DFT results

[r2SCAN meta-GGA] La-123 (Ba2LaCu3O7): modulus of rigidity = 62.1 GPa, modulus of elasticity in tension = 160 GPa
[r2SCAN meta-GGA] α-Y2Si2O7 [P-1]: modulus of rigidity = 52 GPa, modulus of elasticity in tension = 134 GPa [expt.: Y2Si2O7 (C2/m): shear modulus = 65 GPa; Y2Si2O7 (beta (type C), C2/m): Young's modulus = 188 GPa (ceramic, 300 K, nanoindentation)]
[r2SCAN meta-GGA] tetragonal YCu4Si3 [P4/mmm]: modulus of rigidity = 65 GPa, modulus of elasticity in tension = 166 GPa
[r²SCAN+U] monoclinic Li5Fe5Cr2O12 [C2]: modulus of rigidity = 91 GPa, modulus of elasticity in tension = 227 GPa
[r²SCAN+rVV10] monoclinic Ni3Sb2Te2 [Cm]: modulus of rigidity = 45 GPa, modulus of elasticity in tension = 116 GPa
[r²SCAN+rVV10] rhombohedral Sn3As2Te2S4 [R-3m]: modulus of rigidity = 26 GPa, modulus of elasticity in tension = 66 GPa
[DFT (PBEsol)] cubic TaGe [P213]: modulus of rigidity = 99 GPa, modulus of elasticity in tension = 253 GPa
[r2SCAN meta-GGA] LaAu [Pnma]: modulus of rigidity = 18 GPa, modulus of elasticity in tension = 51 GPa
[r2SCAN meta-GGA] monoclinic Zr2TaTe6 [C2/m]: modulus of rigidity = 16 GPa, modulus of elasticity in tension = 38 GPa
[r2SCAN meta-GGA] TmP [Fm-3m]: modulus of rigidity = 71 GPa, modulus of elasticity in tension = 170 GPa
[r2SCAN meta-GGA] tetragonal Ca4OF6 [P42/nmc]: modulus of rigidity = 40 GPa, modulus of elasticity in tension = 105 GPa
[r2SCAN meta-GGA] double perovskite Ba2MgWO6: modulus of rigidity = 82 GPa, modulus of elasticity in tension = 205 GPa
[r2SCAN meta-GGA] tetragonal Ni5SnSe2 [I4/mmm]: modulus of rigidity = 29 GPa, modulus of elasticity in tension = 71 GPa
[r2SCAN meta-GGA] cubic double perovskite Ba2YTaO6: modulus of rigidity = 88 GPa, modulus of elasticity in tension = 221 GPa
[r2SCAN meta-GGA] monoclinic Cu2GeSeS2 [Cc]: modulus of rigidity = 34 GPa, modulus of elasticity in tension = 89 GPa
[r2SCAN meta-GGA] tetragonal BaLa8Co4 [I4/m]: modulus of rigidity = 10 GPa, modulus of elasticity in tension = 27 GPa
[r2SCAN meta-GGA] rhombohedral Ag3BiMg2O6 [R-3c]: modulus of rigidity = 35 GPa, modulus of elasticity in tension = 96 GPa
[r²SCAN+U] triclinic La2MgMoO6 [P-1]: modulus of rigidity = 65 GPa, modulus of elasticity in tension = 172 GPa
[r2SCAN meta-GGA] orthorhombic TiAs2 [Pnnm]: modulus of rigidity = 75 GPa, modulus of elasticity in tension = 185 GPa
[r2SCAN meta-GGA] tetragonal SnSe2 [I-42d]: modulus of rigidity = 8 GPa, modulus of elasticity in tension = 20 GPa
[r²SCAN+rVV10] orthorhombic CaY2Se2S2 [Pnma]: modulus of rigidity = 31 GPa, modulus of elasticity in tension = 79 GPa
[r2SCAN meta-GGA] Zr3TaCo8 [R3m]: modulus of rigidity = 78 GPa, modulus of elasticity in tension = 204 GPa
[r2SCAN meta-GGA] orthorhombic FeNi2B [Pnma]: modulus of rigidity = 80 GPa, modulus of elasticity in tension = 214 GPa
[r2SCAN meta-GGA] orthorhombic Ca2Ni4In3 [Cmce]: modulus of rigidity = 33 GPa, modulus of elasticity in tension = 88 GPa
[r2SCAN meta-GGA] cubic Tb2MnSe4 [Fd-3m]: modulus of rigidity = 21 GPa, modulus of elasticity in tension = 57 GPa
[r²SCAN+rVV10] RaTaSe3 [P63/mmc]: modulus of rigidity = 20 GPa, modulus of elasticity in tension = 53 GPa
[r²SCAN+rVV10] orthorhombic YGeTe4 [Cmc21]: modulus of rigidity = 13 GPa, modulus of elasticity in tension = 33 GPa
[r²SCAN+U] rhombohedral Li2NiMn3O8 [R-3m]: modulus of rigidity = 73 GPa, modulus of elasticity in tension = 186 GPa
[r2SCAN meta-GGA] hexagonal OsAl3 [P63/mmc]: modulus of rigidity = 88 GPa, modulus of elasticity in tension = 223 GPa
[r2SCAN meta-GGA] tetragonal ScTiAs [P4/nmm]: modulus of rigidity = 69 GPa, modulus of elasticity in tension = 171 GPa
[r2SCAN meta-GGA] Ga2Ge2Se5 [Pna21]: modulus of rigidity = 16 GPa, modulus of elasticity in tension = 40 GPa
[r²SCAN+rVV10] rhombohedral Sb4SeS2 [R-3m]: modulus of rigidity = 21 GPa, modulus of elasticity in tension = 52 GPa